Relaxed structures from a DFT study of GaN (P63mc) with F on 2.78% of the N sites (1.2×10²¹ cm⁻³); periodic array of neutral dopants, at the undoped r2SCAN lattice

They can include metastable forms, forms that only their symmetry keeps from distorting, and reference structures, such as a clean host or a free molecule. Many lattices were held, and may come from another functional.

A doped cell (1 F, 36 Ga and 35 N atoms), relaxed in r2SCAN on the undoped crystal's lattice:
72
Lattice="4.7758 -8.2719 0 -4.7758 -8.2719 0 0 0 -10.3689" pbc="T T T"
Ga 1.595 -11.962 -10.364
Ga -0.014 -9.199 -10.363
Ga -1.602 -6.425 -10.364
Ga 0.013 -3.669 -10.36
Ga -1.578 -11.968 -10.329
Ga -3.194 -9.169 -10.329
F -0.565 -15.032 -8.968
N -1.496 -12.012 -8.379
N 1.639 -11.939 -8.426
N -0.011 -9.197 -8.414
N 3.151 -9.233 -8.421
N -3.191 -9.076 -8.379
N -1.56 -6.398 -8.426
N 1.539 -6.441 -8.421
N 0.058 -3.643 -8.413
Ga -1.604 -10.117 -7.781
Ga 1.557 -10.148 -7.778
Ga -0.05 -7.364 -7.778
Ga -1.54 -4.566 -7.786
Ga 1.639 -4.595 -7.78
Ga 0.024 -1.798 -7.78
Ga 0.177 -13.035 -7.699
Ga 2.958 -7.483 -7.709
Ga -3.241 -7.116 -7.699
N -1.592 -10.11 -5.828
N 1.588 -10.107 -5.827
N 0.001 -7.358 -5.827
N 3.186 -7.352 -5.815
N -1.574 -4.585 -5.827
N 1.601 -4.589 -5.829
N 0.01 -1.834 -5.829
N 0.01 -12.84 -5.735
N -3.155 -7.358 -5.735
Ga 0.021 -14.694 -5.182
Ga -1.591 -11.935 -5.184
Ga 1.616 -11.938 -5.17
Ga -3.172 -9.197 -5.184
Ga -0.007 -9.195 -5.182
Ga 3.19 -9.218 -5.194
Ga -1.571 -6.418 -5.17
Ga 1.571 -6.415 -5.194
Ga 0.013 -3.669 -5.186
N 3.178 -9.225 -3.259
N 1.56 -6.422 -3.259
N -0.016 -14.715 -3.21
N -1.607 -11.939 -3.227
N 1.609 -11.946 -3.224
N -3.183 -9.209 -3.227
N -0.01 -9.197 -3.225
N -1.581 -6.42 -3.224
N 0.007 -3.672 -3.228
Ga 3.127 -7.386 -2.691
Ga -0.004 -12.839 -2.646
Ga -1.601 -10.115 -2.563
Ga 1.583 -10.115 -2.589
Ga -3.161 -7.37 -2.646
Ga -0.009 -7.358 -2.589
Ga -1.58 -4.588 -2.58
Ga 1.593 -4.594 -2.583
Ga 0.002 -1.838 -2.583
N 3.092 -7.406 -0.772
N 0 -12.861 -0.677
N -3.178 -7.356 -0.677
N -1.612 -10.122 -0.606
N 1.571 -10.126 -0.641
N -0.025 -7.363 -0.641
N -1.581 -4.589 -0.634
N 1.6 -4.605 -0.628
N -0.004 -1.826 -0.628
Ga -0.057 -14.739 -0.407
Ga 3.16 -9.202 -0.015
Ga 1.571 -6.449 -0.015

A doped cell (1 F, 36 Ga and 35 N atoms), relaxed in r2SCAN on the undoped crystal's lattice:
72
Lattice="4.7758 -8.2719 0 -4.7758 -8.2719 0 0 0 -10.3689" pbc="T T T"
Ga 0 -14.706 -10.242
N -1.604 -11.944 -8.425
N 1.604 -11.944 -8.425
N -3.186 -9.203 -8.425
N 0 -9.191 -8.414
N 3.186 -9.203 -8.425
N -1.582 -6.426 -8.425
N 1.582 -6.426 -8.425
N 0 -3.676 -8.413
Ga -1.592 -10.11 -7.774
Ga 1.592 -10.11 -7.774
Ga 0 -7.353 -7.774
Ga -1.587 -4.593 -7.77
Ga 1.587 -4.593 -7.77
Ga 0 -1.844 -7.77
Ga 0 -12.712 -7.737
Ga -3.049 -7.431 -7.737
Ga 3.049 -7.431 -7.737
F 0 -14.706 -7.535
N 0 -12.82 -5.793
N -1.591 -10.11 -5.827
N 1.591 -10.11 -5.827
N -3.143 -7.376 -5.793
N 0 -7.354 -5.827
N 3.143 -7.376 -5.793
N -1.593 -4.596 -5.823
N 1.593 -4.596 -5.823
N 0 -1.837 -5.823
Ga 0 -14.706 -5.209
Ga -1.602 -11.937 -5.161
Ga 1.602 -11.937 -5.161
Ga -3.179 -9.205 -5.161
Ga 0 -9.191 -5.179
Ga 3.179 -9.205 -5.161
Ga -1.578 -6.431 -5.161
Ga 1.578 -6.431 -5.161
Ga 0 -3.676 -5.179
N 0 -14.706 -3.263
N -1.602 -11.944 -3.225
N 1.602 -11.944 -3.225
N -3.185 -9.201 -3.225
N 0 -9.191 -3.228
N 3.185 -9.201 -3.225
N -1.583 -6.428 -3.225
N 1.583 -6.428 -3.225
N 0 -3.676 -3.229
Ga 0 -12.873 -2.607
Ga -1.591 -10.11 -2.579
Ga 1.591 -10.11 -2.579
Ga -3.188 -7.35 -2.607
Ga 0 -7.354 -2.579
Ga 3.188 -7.35 -2.607
Ga -1.589 -4.594 -2.585
Ga 1.589 -4.594 -2.585
Ga 0 -1.841 -2.585
N 0 -12.856 -0.683
N -3.174 -7.358 -0.683
N 3.174 -7.358 -0.683
N -1.594 -10.111 -0.628
N 1.594 -10.111 -0.628
N 0 -7.351 -0.628
N -1.59 -4.594 -0.632
N 1.59 -4.594 -0.632
N 0 -1.841 -0.632
Ga -1.577 -11.962 -0.025
Ga 1.577 -11.962 -0.025
Ga -3.188 -9.171 -0.025
Ga 0 -9.191 -0.007
Ga 3.188 -9.171 -0.025
Ga -1.611 -6.44 -0.025
Ga 1.611 -6.44 -0.025
Ga 0 -3.676 -0.001

A doped cell (1 F, 36 Ga and 35 N atoms), relaxed in r2SCAN on the undoped crystal's lattice:
72
Lattice="4.7758 -8.2719 0 -4.7758 -8.2719 0 0 0 -10.3689" pbc="T T T"
Ga -1.579 -11.958 -10.348
Ga 1.579 -11.958 -10.348
Ga -3.186 -9.175 -10.348
Ga 0 -9.191 -10.349
Ga 3.186 -9.175 -10.348
Ga -1.607 -6.44 -10.348
Ga 1.607 -6.44 -10.348
Ga 0 -3.676 -10.345
F 0 -14.706 -9.095
N -1.562 -11.973 -8.39
N 1.562 -11.973 -8.39
N -3.19 -9.153 -8.39
N 0 -9.191 -8.402
N 3.19 -9.153 -8.39
N -1.629 -6.447 -8.39
N 1.629 -6.447 -8.39
N 0 -3.676 -8.398
Ga -1.59 -10.109 -7.772
Ga 1.59 -10.109 -7.772
Ga 0 -7.355 -7.772
Ga -1.6 -4.6 -7.769
Ga 1.6 -4.6 -7.769
Ga 0 -1.828 -7.769
Ga 0 -12.946 -7.662
Ga -3.251 -7.314 -7.662
Ga 3.251 -7.314 -7.662
N -1.589 -10.108 -5.822
N 1.589 -10.108 -5.822
N 0 -7.357 -5.822
N -1.587 -4.593 -5.816
N 1.587 -4.593 -5.816
N 0 -1.844 -5.816
N 0 -12.84 -5.706
N -3.16 -7.366 -5.706
N 3.16 -7.366 -5.706
Ga 0 -14.706 -5.157
Ga -1.615 -11.931 -5.167
Ga 1.615 -11.931 -5.167
Ga -3.181 -9.22 -5.167
Ga 0 -9.191 -5.17
Ga 3.181 -9.22 -5.167
Ga -1.565 -6.422 -5.167
Ga 1.565 -6.422 -5.167
Ga 0 -3.676 -5.17
N 0 -14.706 -3.171
N -1.623 -11.93 -3.226
N 1.623 -11.93 -3.226
N -3.183 -9.227 -3.226
N 0 -9.191 -3.208
N 3.183 -9.227 -3.226
N -1.561 -6.416 -3.226
N 1.561 -6.416 -3.226
N 0 -3.676 -3.211
Ga 0 -12.801 -2.674
Ga -3.126 -7.386 -2.674
Ga 3.126 -7.386 -2.674
Ga -1.593 -10.111 -2.557
Ga 1.593 -10.111 -2.557
Ga 0 -7.352 -2.557
Ga -1.586 -4.592 -2.563
Ga 1.586 -4.592 -2.563
Ga 0 -1.845 -2.563
N 0 -12.806 -0.731
N -3.131 -7.383 -0.731
N 3.131 -7.383 -0.731
Ga 0 -14.706 -0.569
N -1.596 -10.112 -0.605
N 1.596 -10.112 -0.605
N 0 -7.349 -0.605
N -1.596 -4.598 -0.611
N 1.596 -4.598 -0.611
N 0 -1.834 -0.611

A doped cell (1 F, 36 Ga and 35 N atoms), relaxed in r2SCAN on the undoped crystal's lattice:
72
Lattice="4.7758 -8.2719 0 -4.7758 -8.2719 0 0 0 -10.3689" pbc="T T T"
Ga 0.018 -3.687 -10.365
Ga 0.18 -14.81 -10.229
N -3.192 -9.201 -8.455
N -1.588 -6.421 -8.455
N -1.63 -11.87 -8.417
N 1.596 -11.945 -8.415
N 0.003 -9.193 -8.415
N 3.183 -9.196 -8.415
N 1.505 -6.44 -8.417
N -0.008 -3.672 -8.412
Ga -3.303 -7.284 -8.034
F -0.733 -14.283 -7.858
Ga 1.592 -10.11 -7.769
Ga -1.626 -10.048 -7.779
Ga -0.071 -7.354 -7.779
Ga -1.589 -4.608 -7.78
Ga 1.589 -4.594 -7.774
Ga 0.012 -1.834 -7.78
Ga -0.03 -12.548 -7.646
Ga 2.892 -7.486 -7.646
N -3.243 -7.318 -5.962
N 0.001 -12.8 -5.755
N -1.604 -10.092 -5.827
N 1.589 -10.108 -5.815
N -0.022 -7.351 -5.827
N 3.126 -7.387 -5.755
N -1.598 -4.584 -5.83
N 1.598 -4.599 -5.817
N -0.013 -1.839 -5.83
Ga -0.026 -14.691 -5.228
Ga -0.008 -9.186 -5.181
Ga -3.205 -9.148 -5.244
Ga -1.64 -6.437 -5.244
Ga 0.003 -3.678 -5.187
Ga -1.618 -11.919 -5.139
Ga 1.611 -11.934 -5.134
Ga 3.181 -9.215 -5.134
Ga 1.554 -6.425 -5.139
N 0.013 -14.713 -3.267
N -3.176 -9.204 -3.286
N -1.577 -6.434 -3.286
N -1.581 -11.96 -3.199
N 1.602 -11.953 -3.194
N 0.014 -9.199 -3.233
N 3.193 -9.198 -3.194
N 1.608 -6.437 -3.199
N 0.015 -3.685 -3.234
Ga -3.16 -7.367 -2.652
Ga 0.013 -12.901 -2.56
Ga -1.585 -10.11 -2.603
Ga 1.599 -10.114 -2.564
Ga 0.004 -7.359 -2.603
Ga 3.22 -7.347 -2.56
Ga -1.575 -4.61 -2.6
Ga 1.599 -4.6 -2.566
Ga 0.021 -1.846 -2.6
N -1.552 -10.146 -0.655
N -3.071 -7.418 -0.746
N 0.051 -7.369 -0.655
N 0.032 -12.942 -0.594
N 1.616 -10.124 -0.616
N 3.264 -7.344 -0.594
N -1.567 -4.606 -0.647
N 1.614 -4.608 -0.616
N 0.021 -1.854 -0.647
Ga -1.554 -11.978 0.001
Ga 1.605 -11.976 -0.011
Ga -3.145 -9.222 -0.037
Ga 0.017 -9.201 -0.006
Ga 3.215 -9.189 -0.011
Ga -1.546 -6.452 -0.037
Ga 1.637 -6.452 0.001

A doped cell (1 F, 36 Ga and 35 N atoms), relaxed in r2SCAN on the undoped crystal's lattice:
72
Lattice="4.7758 -8.2719 0 -4.7758 -8.2719 0 0 0 -10.3689" pbc="T T T"
Ga 0.004 -9.188 -10.366
Ga -0.008 -3.683 -10.367
Ga 1.582 -11.941 -10.35
Ga 3.191 -9.186 -10.342
Ga -1.596 -6.446 -10.344
Ga 1.601 -6.432 -10.34
F 0.764 -14.223 -9.038
N -1.592 -11.956 -8.433
N 1.587 -11.904 -8.387
N -3.19 -9.196 -8.433
N 0.003 -9.189 -8.417
N 3.194 -9.164 -8.402
N -1.582 -6.468 -8.383
N 1.634 -6.451 -8.398
N 0 -3.686 -8.418
Ga -1.584 -10.103 -7.791
Ga 1.61 -10.07 -7.769
Ga 0.034 -7.355 -7.771
Ga -1.6 -4.604 -7.786
Ga 1.59 -4.617 -7.784
Ga -0.015 -1.843 -7.785
Ga -0.017 -12.82 -7.734
Ga -3.21 -7.391 -7.732
Ga 3.366 -7.271 -7.73
N 0.004 -12.867 -5.797
N -1.59 -10.111 -5.841
N 1.588 -10.106 -5.818
N -3.18 -7.356 -5.788
N 0.001 -7.359 -5.82
N -1.59 -4.596 -5.832
N 1.587 -4.601 -5.83
N -0.005 -1.845 -5.83
N 3.159 -7.369 -5.745
Ga -0.018 -14.72 -5.183
Ga -1.611 -11.945 -5.197
Ga 1.61 -11.939 -5.193
Ga -3.188 -9.213 -5.195
Ga 0 -9.191 -5.181
Ga 3.178 -9.201 -5.177
Ga -1.576 -6.427 -5.194
Ga 1.582 -6.438 -5.179
Ga -0.001 -3.68 -5.189
N -1.613 -11.938 -3.255
N -3.186 -9.214 -3.252
N 0.006 -14.701 -3.212
N 1.609 -11.935 -3.247
N 0 -9.19 -3.225
N 3.185 -9.205 -3.223
N -1.573 -6.426 -3.246
N 1.58 -6.427 -3.224
N -0.006 -3.681 -3.231
Ga -0.001 -12.822 -2.665
Ga -3.147 -7.376 -2.662
Ga -1.591 -10.11 -2.596
Ga 1.594 -10.108 -2.58
Ga 0.001 -7.351 -2.577
Ga 3.163 -7.365 -2.636
Ga -1.595 -4.598 -2.583
Ga 1.585 -4.596 -2.591
Ga -0.003 -1.846 -2.59
N -0.01 -12.807 -0.728
N -3.144 -7.388 -0.721
N 3.182 -7.355 -0.659
N -1.59 -10.107 -0.643
N 1.6 -10.102 -0.63
N 0.008 -7.348 -0.626
N -1.608 -4.605 -0.625
N 1.588 -4.598 -0.638
N -0.004 -1.843 -0.639
Ga 0.026 -14.685 -0.378
Ga -1.598 -11.946 -0.021
Ga -3.187 -9.197 -0.019
